| compound | symmetry | case | method | remark | result | experimental value |
|---|---|---|---|---|---|---|
| cuprite (Cu₂O) | - | +3% equibiaxial strain in (110) | r2SCAN meta-GGA | - | lowest optical phonon at the zone centre (negative if imaginary) 66.69 cm⁻¹ | - |
| LiZn2GaMg | I-4m2 | - | AM05 | - | density of states within about 0.2 eV of the Fermi level 0.454 states/eV per atom | - |
| PdBaTe | Cmcm | - | SevenNet-0 (machine-learned potential) | - | volume 30.1 Å³ per atom | - |
| ilmenite-type LiNbO3 | R-3 | -0.5% biaxial strain in the (0001) plane | r2SCAN meta-GGA | without LO-TO splitting | top optical phonon 794 cm⁻¹ | unstrained LiNbO3 (R-3): highest zone-centre phonon = 738 cm⁻¹ (powder, Raman scattering) |